DFT results

TaSi4C5 (Imm2) | DFT-PBEsol | volumetric mass density: 5.330 g/cm^3 | mean nearest-neighbour distance: 1.901 Å | unit-cell parameter a: 3.108 Å | b-axis length: 15.96 Å | c-axis length: 4.439 Å | average distance from the Ta site to its 4 nearest neighbors: 2.090 Å
ordered In0.25Al0.75As (No. 115) | DFT-PBE | volumetric mass density: 4.127 g/cm^3 | mean nearest-neighbour distance: 2.510 Å | unit-cell parameter a: 4.130 Å | c-axis length: 11.69 Å | average distance from the In site to its 4 nearest neighbors: 2.640 Å
Sn2CGe (P-4m2) | DFT-PBE | volumetric mass density: 5.916 g/cm^3 | mean nearest-neighbour distance: 2.385 Å | unit-cell parameter a: 3.963 Å | c-axis length: 5.756 Å | average distance from the Sn site to its 2 nearest neighbors: 2.313 Å
ordered Sr0.5Ca0.5CuSe2 (No. 123) | DFT-PBE | volumetric mass density: 4.851 g/cm^3 | mean nearest-neighbour distance: 2.642 Å | unit-cell parameter a: 4.895 Å | c-axis length: 8.152 Å | average distance from the Se site to its 2 nearest neighbors: 2.461 Å
rocksalt cadmium sulfide (No. 225) | DFT-PBE | volumetric mass density: 5.759 g/cm^3 | mean nearest-neighbour distance: 2.751 Å | unit-cell parameter a: 5.503 Å | smallest separation between any cadmium atom and another atom: 2.751 Å; vs measured: a = 5.464 Å (powder); CdS (hexagonal, P63mc): density = 4.82 g/cm³ (298 K)
ordered Ge0.125Si0.875C (No. 160) | DFT-PBE | volumetric mass density: 3.542 g/cm^3 | mean nearest-neighbour distance: 1.901 Å | unit-cell parameter a: 3.115 Å | c-axis length: 61.16 Å | average distance from the Ge site to its 4 nearest neighbors: 1.952 Å
Sn2SiC (No. 25) | DFT-PBE | volumetric mass density: 5.399 g/cm^3 | mean nearest-neighbour distance: 2.187 Å | unit-cell parameter a: 3.170 Å | b-axis length: 4.262 Å | c-axis length: 6.319 Å | avg. 1NN shell distance (Sn site): 2.724 Å
GaAl2P2As (No. 44) | DFT-PBE | volumetric mass density: 3.317 g/cm^3 | mean nearest-neighbour distance: 2.406 Å | unit-cell parameter a: 3.948 Å | b-axis length: 3.949 Å | c-axis length: 16.73 Å | average distance from the Al site to its 4 nearest neighbors: 2.410 Å
Hg2Be2S3Se (P3m1) | DFT-r2SCAN | volumetric mass density: 5.989 g/cm^3 | mean nearest-neighbour distance: 2.278 Å | unit-cell parameter a: 3.815 Å | c-axis length: 13.07 Å | average distance from the Be site to its 4 nearest neighbors: 2.261 Å
Re2Mn2O7 (No. 227) | DFT-PBEsol | volumetric mass density: 7.832 g/cm^3 | mean nearest-neighbour distance: 2.003 Å | unit-cell parameter a: 10.03 Å | average distance from the Mn site to its 2 nearest neighbors: 2.171 Å
silver selenide (Ag2Se) (No. 225) | DFT-PBE | volumetric mass density: 7.310 g/cm^3 | mean nearest-neighbour distance: 2.791 Å | unit-cell parameter a: 6.446 Å | average distance from the Se site to its 8 nearest neighbors: 2.791 Å; vs measured: Ag2Se (P212121): density = 8 g/cm³
MoNbSe3Te (No. 156) | PBE+D3(BJ) | volumetric mass density: 7.123 g/cm^3 | mean nearest-neighbour distance: 2.595 Å | unit-cell parameter a: 3.392 Å | c-axis length: 12.94 Å | average distance from the Nb site to its 6 nearest neighbors: 2.673 Å